Experiment gives bulk SnS2 (4-layer polytype, P63mc) a band gap of 2.22 eV (optical absorption). At the HSE06@PBE level, a sheet of 4H-SnS2 (space group P63mc) (5 layers) shows a theoretical band-gap energy of 2.0 eV. According to AM05, Ir-site Au (Au_{Ir}) in Co3IrSi4 (space group R3) (1 out of 4) has a theoretical ε(lowest unoccupied) − ε(highest occupied) of 0.000 eV.